Calculated properties

compound, symmetry, system, theory, remark, result, measured
CoMnEu3C6, P6_3/m, -, PBE+U, -, largest spin moment on one atom 6.670 μB, -
CdMnSe2, Cm, -, LDA, -, largest spin moment on one atom 4.026 μB, -
NiFe4, I4/mmm, -, GGA-PBEsol, -, largest spin moment on one atom 2.623 μB, -
MnCr2Bi3O9, Cmc2_1, -, PBE+U, -, largest spin moment on one atom 3.950 μB, -
VCrSe4, Imma, at 0.5 GPa, HSE, -, largest spin moment on one atom 2.932 μB, -
CdI2-type manganous iodide, -, at 8 GPa, r²SCAN, not the ground state, largest spin moment on one atom 4.302 μB, "MnI2 (trigonal, P-3m1) at ambient pressure: ordered moment 4.6 μB (for Mn, 1.3 K)"
Zn2EuCSe, P3m1, -2% biaxial strain in the (0001) plane, GGA-PBE, -, "largest spin moment on one atom 6.564 μB; energy relative to the unstrained cell 6.484 meV/atom; mean in-plane stress, positive in tension -2.854 GPa", -
cubic perovskite KMnF3, Pm-3m, spins alternating (110) planes, rev-vdW-DF2+U, -, largest spin moment on one atom 4.660 μB, "KMnF3 (perovskite, Pm-3m): ordered moment 5.1 μB (for Mn, neutron diffraction)"
sodium manganese(III) oxide, P-1, -, TPSS, -, largest spin moment on one atom 3.524 μB, "ordered moment 2.92 μB (for Mn, neutron powder diffraction)"
Mn2Bi2SrO8, R-3, -, r²SCAN, -, largest spin moment on one atom 2.750 μB, -
V2LuBa3O9, P6_3/mmc, -, PBE+U, -, largest spin moment on one atom 0.480 μB, -
chromium antimonate, Cmcm, -, HSE, not the ground state, largest spin moment on one atom 2.885 μB, -
Fe3AsO4F3, R3, -, r²SCAN, -, largest spin moment on one atom 3.630 μB, -
AlMnK2F7, Imma, -, r²SCAN, -, largest spin moment on one atom 4.630 μB, -
FeBi2ScO6, R3, +2.4% uniaxial strain along [0001], PBEsol+U, -, largest spin moment on one atom 4.184 μB, -
Ni2Na2RbF7, I4/mmm, -, PBE+U, -, largest spin moment on one atom 1.820 μB, -
KBa3V4O12, Pmmm, -, r²SCAN, -, largest spin moment on one atom 1.170 μB, -
MoBaP2O8, C2/m, +2% uniaxial strain along [001], PBEsol+U, -, largest spin moment on one atom 1.543 μB, "unstrained MoBaP2O8 (monoclinic yavapaiite-type, C2/m): ordered moment 1.42 μB (for Mo, 1.5 K, neutron powder diffraction)"
RuSc2LaO6, R3, +6.75% shear strain between [0001] and [1-100], GGA-PBE, -, largest spin moment on one atom 0.802 μB, -
erbium orthoniobate, I-4m2, -, HSE, -, largest spin moment on one atom 2.951 μB, -
MgFeO2, Pmmm, "+1% biaxial strain in the (001) plane, other dimensions held", LDA, -, "largest spin moment on one atom 3.275 μB; energy relative to the unstrained cell 2.190 meV/atom; mean in-plane stress, positive in tension 4.373 GPa", -
NiNaKF4, Fmm2, -0.5% biaxial strain in the (001) plane, GGA-PBE, -, "largest spin moment on one atom 1.581 μB; energy relative to the unstrained cell 0.420 meV/atom; mean in-plane stress, positive in tension -0.556 GPa", -
VAuOSe, Pmm2, -, HSEsol, -, largest spin moment on one atom 1.739 μB, -
CrLiNaF5, P-1, -, r²SCAN, -, largest spin moment on one atom 2.870 μB, -
TaCo2Li3O6, C2/m, -, GGA-PBEsol, -, largest spin moment on one atom 2.500 μB, -
Mn3O4, Fdd2, -1.6% uniaxial strain along [001], GGA-PBEsol, "doubtful: differences from other cells or methods may come from unequal k-meshes, smearings or other settings", largest spin moment on one atom 3.547 μB, "unstrained Mn3O4 (hausmannite, I41/amd): ordered moment 3.17 μB (for Mn, 29 K, octahedral B' site)"
alpha-VNaO2, -, +3% biaxial strain in the (001) plane, HSE, not the ground state, largest spin moment on one atom 1.855 μB, "unstrained VNaO2 (C2/m): ordered moment 0.98 μB (powder, for V)"
gadolinium sesquioxide, P6/mmm, -, GGA-PBEsol, -, largest spin moment on one atom 6.784 μB, -
VInCsF5, Imma, -, r²SCAN, -, largest spin moment on one atom 1.860 μB, -
nickelous carbonate, R-3c, +1% biaxial strain in the (0001) plane, r²SCAN, -, "largest spin moment on one atom 1.686 μB; energy relative to the unstrained cell 1.665 meV/atom; mean in-plane stress, positive in tension 3.274 GPa", "NiCO3 (R-3c): ordered moment 1.9 μB (for Ni, at 4.5 K, by neutron diffraction, on a powder)"
Cr3Mn2O8, P6_3mc, -, r²SCAN, -, largest spin moment on one atom 4.310 μB, -
Mn3S2Se, I-4m2, spins ferromagnetic, LDA, -, largest spin moment on one atom 3.977 μB, -